Simulation summary

| Compound | Space group | Functional | Result | lab value |
|---|---|---|---|---|
| trigonal molybdenum hemicarbide | P-31m, trigonal | PBEsol+DMFT | calculated band gap Eg 0.00 eV | Mo2C (hexagonal, L'3 type, P63/mmc): band gap = 0 eV (a metal, no gap) |
| tetragonal dicesium pentafluoroaluminate | P4/mmm, tetragonal | DFT-PBEsol | average volume per atom 20.5 Å^3/atom | Cs2AlF5 (Pmn21): volume = 19.29 Å³/atom (295 K, diffraction) |
| rhombohedral ordered In₀.₂Al₀.₈As₀.₂Sb₀.₈ | R3m, rhombohedral | DFT-HSE06 | calculated smallest direct gap 0.541 eV | - |
| rhombohedral Au₃BiKNa₂Sb | R3m, rhombohedral | DFT-r2SCAN | calculated band gap Eg 0.22 eV | - |